GW (G₀W₀@r²SCAN) run on ordered Bi2S0.5Se0.5Te2 [Cm, #8] finished: theoretical VBM–CBM gap = 1.1 eV
DFT-HSE06 run on RbCr5S8 [C2/m, #12], +0.5% biaxial strain in the (001) plane finished: theoretical VBM–CBM gap = 1.7 eV
SOGGA run on Sc4AuCu2Ga [R-3m, #166] finished: theoretical VBM–CBM gap = 0.0 eV
WC run on Sr2HfPtO6 [Fm-3m, #225], at 5 GPa finished: theoretical VBM–CBM gap = 2.1 eV
PBEsol0 run on ZrSn3Se8 [P-3m1] finished: theoretical VBM–CBM gap = 1.5 eV
rSCAN run on Sn4AlC2Se [P-6m2, #187] finished: theoretical VBM–CBM gap = 0.0 eV
rMS-RPBEl run on Sc2C [P-3m1, #164] finished: theoretical VBM–CBM gap = 0.0 eV
HSE06@PBE run on MgLaLuO4 [Aem2, #39], at 4 GPa finished: theoretical VBM–CBM gap = 5.9 eV
r²SCAN-L run on Zr3TiS8 [R-3m], at 1 GPa finished: theoretical VBM–CBM gap = 0.6 eV
AM05 run on Pt5NiGeSi2 [I-4m2] finished: theoretical VBM–CBM gap = 0.0 eV
DFT-PBEsol run on Ru9Ni [P-6m2, #187], -3.6% biaxial strain in the (0001) plane, other dimensions held finished: theoretical VBM–CBM gap = 0.0 eV
DFT-HSE06 run on La2ScInO6 [P21/c, #14], at 9 GPa finished: theoretical VBM–CBM gap = 5.7 eV
evGW0@r²SCAN run on SrYAuS3 [P21/m, #11] finished: theoretical VBM–CBM gap = 1.1 eV
DFT-PBEsol run on Ir3Pb4 [R-3m, #166], on the lattice of Ir3Sn4 finished: theoretical VBM–CBM gap = 0.0 eV
r²SCANh run on ordered TlRbTe0.5Se0.5 [C2/c, #15], on the lattice of Cs2Rb2TeSe finished: theoretical VBM–CBM gap = 1.5 eV
WC run on Cd2Hg3Te5 [I-4m2] finished: theoretical VBM–CBM gap = 0.0 eV
HSE06+D3(BJ) run on C10H24P2O4 [C2/m, #12] finished: theoretical VBM–CBM gap = 4.9 eV
rVV10 run on C3H8ClNO4 [P21/c], at 4 GPa finished: theoretical VBM–CBM gap = 5.8 eV
WC run on Hf2Sn [I4/mmm, #139] finished: theoretical VBM–CBM gap = 0.0 eV
DFT-PBEsol run on AuPd4Sb [R-3m, #166] finished: theoretical VBM–CBM gap = 0.0 eV
B1WC run on Au3Cu3P2S8 [P1, #1] finished: theoretical VBM–CBM gap = 2.5 eV
HSE06+D3 run on C16H10HgN4S4 [C2, #5], at 2 GPa finished: theoretical VBM–CBM gap = 3.4 eV
vdW-DF run on In3PAs2 [P-3m1, #164] finished: theoretical VBM–CBM gap = 0.0 eV; vs experimental value: In3PAs2 (alloy, F-43m): band gap 0.7 eV (0 K, transmission edge and photoluminescence)
HSE06+D3(BJ) run on As2SSe2 [C2/m, #12], at 0.5 GPa finished: theoretical VBM–CBM gap = 1.1 eV; vs experimental value: As2SSe2 (amorphous) at ambient pressure: optical gap 1.62 eV (298 K, glass; edge at 15% transmission, 0.178 cm thick (absorption about 8 cm-1), optical transmission)
mBJ run on ordered Cd0.8Zn0.2S [R3m, #160] finished: theoretical VBM–CBM gap = 2.7 eV
HSE12s run on TiRuRhAl [F-43m] finished: theoretical VBM–CBM gap = 0.5 eV
HSE06@PBE run on wolframite InTaO4 [P2/c, #13], +0.75% shear strain between [100] and [010] finished: theoretical VBM–CBM gap = 5.4 eV
DD-RSH-CAM run on ordered Ga0.75Al0.25Se0.625S0.375 [P3m1, #156] finished: theoretical VBM–CBM gap = 2.1 eV
WC run on RbBaP [F-43m, #216] finished: theoretical VBM–CBM gap = 0.9 eV
TASK run on La2NiAlO6 [R-3, #148] finished: theoretical VBM–CBM gap = 0.0 eV
r²SCAN+rVV10 run on C10H16N2O2 [P-1, #2], at 1 GPa finished: theoretical VBM–CBM gap = 3.3 eV
vdW-DF-cx run on Zr4CoNi3Ge4 [I-42m] finished: theoretical VBM–CBM gap = 0.0 eV